Simulation summary

SevenNet-l3i5 (machine-learned potential) gives YSc2N3 (space group I4/mmm, no. 139) an elastic constant C44 of 125.6 GPa, a Poisson's ratio (Hill average) of 0.213, a longitudinal speed of sound in a polycrystal of 8.359 km/s, a transverse speed of sound in a polycrystal of 5.046 km/s and an elastic Debye temperature of 711.3 K.
MACE-MPA-0 (machine-learned potential) gives Nb2HfO6 (space group P-3m1, no. 164) an elastic constant C44 of 125.8 GPa.
PET-OMat-S (machine-learned potential) predicts that Al2Co4NbTi (space group P4/mmm, no. 123) has an elastic constant C44 of 110.0 GPa.
In the lab, TiN (Fm-3m) shows a C44 of 170 GPa (cubic), a Poisson's ratio of 0.22, a longitudinal speed of sound of 9.4 km/s (Brillouin scattering), a transverse speed of sound of 5.72 km/s (Brillouin scattering) and a Debye temperature of 636 K (B1, calorimetric, computed per mole of metal atoms, not per mole of all atoms, low-temperature specific heat). WC gives TiN an elastic constant C44 of 169.2 GPa, a Poisson's ratio (Hill average) of 0.226, a longitudinal speed of sound in a polycrystal of 10.11 km/s, a transverse speed of sound in a polycrystal of 6.020 km/s and an elastic Debye temperature of 939.9 K.
PET-OMat-S (machine-learned potential) gives Pb2AuNiMn2 (space group R3m, no. 160) an elastic constant C44 of 22.34 GPa.
PET-OMAD-S (machine-learned potential) predicts that NbGe2 (space group I4/mmm, no. 139) has an elastic constant C44 of 123.5 GPa, a Poisson's ratio (Hill average) of 0.221, a longitudinal speed of sound in a polycrystal of 5.660 km/s, a transverse speed of sound in a polycrystal of 3.387 km/s and an elastic Debye temperature of 443.1 K.
rigid-ion Morse (force field) predicts that TiCu2MgO4 (space group P-6m2, no. 187) has an elastic constant C44 of 80.22 GPa.
SevenNet-l3i5 (machine-learned potential) predicts that TiWNi3Al3 (space group R3m) has an elastic constant C44 of 38.46 GPa.
In experiments on InN (P63mc), the Vickers hardness is 11.2 GPa and the Debye temperature is 660 K (wurtzite, calorimetric, calorimetry). In experiments on InN (P63mc), the C44 is 55 GPa (film, grazing-incidence inelastic x-ray scattering). PBE gives wurtzite InN (space group P63mc) an elastic constant C44 of 43.61 GPa, a Poisson's ratio (Hill average) of 0.311, a Vickers hardness (empirical estimate) of 7.274 GPa, a longitudinal speed of sound in a polycrystal of 5.201 km/s, a transverse speed of sound in a polycrystal of 2.723 km/s and an elastic Debye temperature of 356.5 K.
PET-MAD-S 1.6 (machine-learned potential) gives Nb3HfN4 (space group R-3m, no. 166) an elastic constant C44 of 163.7 GPa.
PET-OMAD-S (machine-learned potential) gives Zr2MgN3Cl (space group P4/mmm, no. 123) an elastic constant C44 of 43.06 GPa and a Poisson's ratio (Hill average) of 0.258.
revPBE predicts that Au (space group I4/mmm, no. 139) (remark: doubtful: it relaxed to a cell whose proportions differ from the given one's by over 8%) has an elastic constant C44 of 54.46 GPa.
GFN1-xTB (tight binding) predicts that HfTi3C3N (space group R3m) has an elastic constant C44 of 120.8 GPa.
PET-OMat-S (machine-learned potential) predicts that Mg5S2Se2Te (space group R3m, no. 160) has an elastic constant C44 of 13.10 GPa.
PET-OMat-S (machine-learned potential) predicts that delafossite TaAgN2 has an elastic constant C44 of 10.73 GPa and a Poisson's ratio (Hill average) of 0.366.
MACE-MPA-0 (machine-learned potential) predicts that InAlS3 (space group R-3c) has an elastic constant C44 of 24.02 GPa, a Poisson's ratio (Hill average) of 0.356, a longitudinal speed of sound in a polycrystal of 5.184 km/s, a transverse speed of sound in a polycrystal of 2.453 km/s and an elastic Debye temperature of 304.3 K.
PET-MAD-S 1.6 (machine-learned potential) gives HfTiSiN (space group R3m, no. 160) an elastic constant C44 of 93.94 GPa, a Poisson's ratio (Hill average) of 0.262, a longitudinal speed of sound in a polycrystal of 5.956 km/s, a transverse speed of sound in a polycrystal of 3.381 km/s and an elastic Debye temperature of 466.7 K.
Experiment gives Ti5C2N3 (alloy, Fm-3m) a Poisson's ratio of 0.212 (298 K, sound velocity). PET-MAD-S 1.6 (machine-learned potential) gives Ti5C2N3 (space group R-3m, no. 166) an elastic constant C44 of 192.0 GPa, a Poisson's ratio (Hill average) of 0.230, a longitudinal speed of sound in a polycrystal of 9.714 km/s, a transverse speed of sound in a polycrystal of 5.756 km/s and an elastic Debye temperature of 886.4 K.
PBE gives La2Be3P4 (space group P-6m2, no. 187) (remark: doubtful) an elastic constant C44 of 23.36 GPa, a Poisson's ratio (Hill average) of 0.303, a longitudinal speed of sound in a polycrystal of 5.497 km/s, a transverse speed of sound in a polycrystal of 2.922 km/s and an elastic Debye temperature of 344.9 K.
SevenNet-l3i5 (machine-learned potential) predicts that TlGaY (space group P-62m, no. 189) has an elastic constant C44 of 12.21 GPa.
PBE gives CuWMoAl (space group F-43m) an elastic constant C44 of 93.68 GPa, a Drude plasma energy (mean over directions) of 5.268 eV, a resistivity times mean free path, ρλ (mean over directions) of 9.830 10⁻¹⁶ Ω m² and a Poisson's ratio (Hill average) of 0.399.
LDA predicts that Al3NPAs (space group P3m1, no. 156) has an elastic constant C44 of 41.76 GPa, a Poisson's ratio (Hill average) of 0.304, a Vickers hardness (empirical estimate) of 6.536 GPa, a longitudinal speed of sound in a polycrystal of 6.890 km/s, a transverse speed of sound in a polycrystal of 3.653 km/s and an elastic Debye temperature of 471.4 K.
PET-OMAD-S (machine-learned potential) gives In3NPAs (space group P3m1, no. 156) an elastic constant C44 of 23.98 GPa.
PET-OMAD-S (machine-learned potential) predicts that Sc3Ge2Cl (space group P-3m1, no. 164) has an elastic constant C44 of 27.08 GPa.